formula; symmetry; case; method; remark; result; experimental value
Ag1 In3 Ni1; P3m1; biaxially strained by -0.5% in the (10-10) plane; LDA; -; electronic DOS in a window of about ±0.2 eV centered on the Fermi energy 0.284 states/eV per atom; -
Hf1 O6 Pb2 Ti1; P4mm; -; HSE03; -; calculated Eg 3.33 eV; -
PtNi3SiGe3; Pm; -; PBE; -; electronic DOS in a window of about ±0.2 eV centered on the Fermi energy 0.310 states/eV per atom; -
Al1 S8 V4; F-43m; -; MACE-MPA-0 (machine-learned potential); -; average volume per atom 17.5 Å³ per atom; -
As2 Fe2 K1; I4/mmm; -3% [110] uniaxial strain; MACE-MPA-0 (machine-learned potential); -; average volume per atom 19.7 Å³ per atom; -
Bi1 Cu1 H1 N1; R3m; -; rev-vdW-DF2; -; "cell parameter a 3.239 Å; c-axis length 18.24 Å; crystallographic density Dx 8.642 g cm⁻³; mean nearest-neighbor separation 2.109 Å"; -
hafnium zirconate; Pmmn; ε_biax = +2% in the (001) plane, all other strains zero; PBEsol; -; "total energy per atom referenced to zero strain 15.51 meV/atom; avg. in-plane stress (+ = tension) 11.39 GPa"; -
Mo1 O6 W1; P4mm; biaxially strained by -0.75% in the (001) plane; PET-MAD-S 1.6 (machine-learned potential); -; average volume per atom 14.0 Å³ per atom; -
Co2 Ge2 Sm1; I4/mmm; biaxially strained by -2.4% in the (001) plane; MACE-MPA-0 (machine-learned potential); -; average volume per atom 16.0 Å³ per atom; -
EuPbS2; R-3m; on the lattice of YbPbS2; PBEsol; -; "mean nearest-neighbor separation 2.846 Å; average distance from the Eu site to its 6 nearest neighbors 2.819 Å"; -
TiMoRu2Si2; Pmc21; -; SevenNet-0 (machine-learned potential); -; lowest ω_opt(Γ) (< 0 if imaginary) 63.76 cm⁻¹; -
Ni2AgSn; Fm-3m; -; r2SCAN; -; calculated Eg 0.00 eV; -
Cr2 Mn1 Ni2 Pt3; Cmmm; -; PET-OMat-S (machine-learned potential); "not the ground state; without LO-TO splitting"; highest phonon wavenumber at q = 0 (without LO–TO splitting) 241 cm⁻¹; -
In2B2N3P; P3m1; -; PBE+D3(BJ); -; ΔEf 0.29 eV/atom; -
inverse perovskite Sr3PbO; -; -; LDA; -; "shear modulus (VRH average) 39.87 GPa; Young's modulus (Voigt–Reuss–Hill average) 95.17 GPa; C11 101.2 GPa; C12 27.01 GPa; C44 41.82 GPa; polycrystalline Poisson's ratio ν (Hill average) 0.194"; -
Hf1 S4 Zr1; P2/m; biaxially strained by +2% in the (100) plane; PBE+D3(BJ); -; "harmonic mean of the directional hole effective masses 0.671 m₀; total energy per atom referenced to zero strain 8.513 meV/atom; avg. in-plane stress (+ = tension) 3.037 GPa"; -
F2 H1 P1; P212121; biaxially strained by -2% in the (001) plane; rev-vdW-DF2; -; calculated lowest direct band-gap energy E_dir 3.260 eV; -
Ta2Nb4AsP5; Imm2; -; r2SCAN; -; "cell parameter a 3.345 Å; lattice parameter b 3.354 Å; c-axis length 34.55 Å; crystallographic density Dx 8.253 g cm⁻³; mean nearest-neighbor separation 2.541 Å; shortest Ta–neighbor distance in the first coordination shell 2.521 Å"; -
Hf3 S8 Sn1; P-3m1; biaxially strained by +1% in the (0001) plane; PBE+D3(BJ); -; calculated Eg 0.90 eV; -
S5 Sn3 Zn2; I4/mmm; -; SevenNet-l3i5 (machine-learned potential); without LO-TO splitting; highest phonon wavenumber at q = 0 (without LO–TO splitting) 269 cm⁻¹; -
Cu2 Fe1 Sb2 W1; P4mm; +3% [110] uniaxial strain; PBEsol; -; "cell parameter a 3.671 Å; c-axis length 7.178 Å; crystallographic density Dx 10.48 g cm⁻³; mean nearest-neighbor separation 2.561 Å; shortest Cu–neighbor distance in the first coordination shell 2.493 Å; longest center-to-vertex distance in the Cu coordination polyhedron 2.632 Å"; -
Ir1 Ni1 Si2 Ti2; P21/m; -; PET-OMat-S (machine-learned potential); -; "shear modulus (VRH average) 88.15 GPa; Young's modulus (Voigt–Reuss–Hill average) 228.3 GPa"; -
NbTi3O8; Pmm2; +2.4% biaxial strain in the (010) plane; PW91; doubtful; electronic DOS in a window of about ±0.4 eV centered on the Fermi energy 0.329 states/eV per atom; -
Al1 Ga1; Pm-3m; -; PBE; -; average volume per atom 17.9 Å³ per atom; -
CuSbSe2; Pmn21; -; PBE+D3(BJ); -; "cell parameter a 3.601 Å; lattice parameter b 12.38 Å; c-axis length 3.787 Å; crystallographic density Dx 6.751 g cm⁻³; mean nearest-neighbor separation 2.637 Å"; -
S4 Ta1 W1; -; ultrathin sheet, uniaxial ε = +1.5% along the shortest lattice translation; PBE; -; "cell parameter a 3.322 Å; lattice parameter b 5.658 Å; mean nearest-neighbor separation 2.438 Å; thickness d from the bottommost to the topmost atom 3.124 Å; shortest W–neighbor distance in the first coordination shell 2.424 Å; longest center-to-vertex distance in the W coordination polyhedron 2.444 Å"; -
As1 Na3 Se4; P-421c; -; PBE+D3(BJ); -; me* 0.45 m₀; -
diantimony triselenide; Pnma; -0.75% [010] uniaxial strain; MACE-MPA-0+D3(BJ) (machine-learned potential); -; "total energy per atom referenced to zero strain 0.197 meV/atom; uniaxial tensile stress (negative in compression) -0.307 GPa"; -
stishovite (silicon(IV) oxide); -; +1.5% [110] uniaxial strain; PBEsol; without LO-TO splitting; highest phonon wavenumber at q = 0 (without LO–TO splitting) 912 cm⁻¹; unstrained SiO2 (rutile (stishovite), P42/mnm): highest zone-centre phonon = 967 cm⁻¹ (Raman scattering)
O5 Sn1 W1; Pm; -; HSE06@PBE; -; calculated lowest direct band-gap energy E_dir 2.818 eV; -
Ca1 H3 Hg1; R3c; -; PBEsol; -; electronic DOS in a window of about ±0.2 eV centered on the Fermi energy 0.184 states/eV per atom; -
Ge2 Hf1 N4; Pm; -; PBE; -; calculated lowest direct band-gap energy E_dir 1.734 eV; -